Computed values

Calculations on YPdGa in P-6m2, #187 with r²SCAN yield a V/N of 20.2 Å³/atom.

Calculations on Ce4TiO4Te4 in C2/m, #12 with r²SCAN yield a V/N of 23.5 Å³/atom.

Calculations on Sc2Mn3Ru in C2/m, #12 with r²SCAN yield a V/N of 16.3 Å³/atom.

With r²SCAN, we obtain for HfZn8 in I4/mmm, #139 a V/N of 15.0 Å³/atom.

With r2SCAN+rVV10, we obtain for PdS6Br2 in P-1, #2 a V/N of 23.6 Å³/atom.

Calculations on Sc4Rh2InGa in R-3m with r²SCAN yield a V/N of 18.5 Å³/atom.

Measurements on CaBi2 (Cmcm) find a volume of 30.82 Å³/atom (diffraction). With r2SCAN+rVV10, we obtain for CaBi2 in I4_1/amd, #141 a V/N of 30.6 Å³/atom.

Calculations on BiSbOSe2 in P4/nmm, #129 with r2SCAN+rVV10 yield a V/N of 22.9 Å³/atom.

Calculations on Li2PbUO6 in R3 with r²SCAN yield a V/N of 12.2 Å³/atom.

With r²SCAN, we obtain for ThMgSi2 in I4_1/amd, #141 a V/N of 20.6 Å³/atom.

With r2SCAN+U, we obtain for SrMgCr(PO4)2 in P-1, #2 a V/N of 11.9 Å³/atom.

With r2SCAN+rVV10, we obtain for LaY3Se6 in P2_1/m, #11 a V/N of 26.9 Å³/atom.